Computed values

## tetragonal Ba₂ZrSnO₆ (P4/mmm, #123), -1.5% uniaxial strain along [001]
rigid-ion Morse (force field) results
energy difference ΔE with respect to the unstrained lattice: 2.959 meV/atom
uniaxial stress (+ tensile, − compressive): -4.483 GPa

## monoclinic Ga₂AlAs₃ (Cm, #8), -1% uniaxial strain along [100]
MACE-MPA-0 (machine-learned potential) results
atomic volume: 23.5 Å3/atom

## monoclinic Mo₄S₇Se (Pm, #6)
GLLB-SC results
calculated minimum direct band gap: 1.694 eV

## monoclinic CoFe (P2/c, #13)
PBEsol results
atomic volume: 10.9 Å3/atom
experimental value: CoFe (Pm-3m): volume 11.66 Å³/atom (diffraction)

## cubic ZnTiO₃ (Pm3̄m, #221), at 3 GPa
MACE-MPA-0 (machine-learned potential) results
polycrystalline shear modulus in the Voigt-Reuss-Hill approximation: 49.73 GPa
Young's modulus E in the Hill approximation: 137.5 GPa
stiffness matrix element C11: 337.6 GPa
stiffness matrix element C12: 122.8 GPa
stiffness matrix element C44: 27.98 GPa

## hexagonal W₂MoReS₈ (P6̄m2, #187), +1.5% shear strain between [1-100] and [11-20]
optB88-vdW results
N(E) within ~0.4 eV of EF: 0.281 states/eV per atom

## Mo₂SeS₃, freestanding sheet, +1.6% biaxial strain in its plane
GLLB-SC results
mh* (harmonic average over directions): 2.101 m0

## rhombohedral K₄PbCTe (R3m, #160)
r2SCAN results
atomic volume: 42.9 Å3/atom